Computed values

HSE predicts that SrHfO3 (space group Pnma) has a computed least direct gap of 5.87 eV. In the lab, SrHfO3 (Pnma) shows a band gap of 6.1 eV (film, spectroscopic ellipsometry).
HSEsol predicts that CdBrF (space group Pnma) has a computed least direct gap of 3.72 eV and a density of 5.12 g/cm³.
HSE predicts that Rb2(OH)2·H2O (space group Pm) has a computed least direct gap of 4.87 eV.
HSE gives Mg3As2Cl12 (space group P3) a computed least direct gap of 5.20 eV.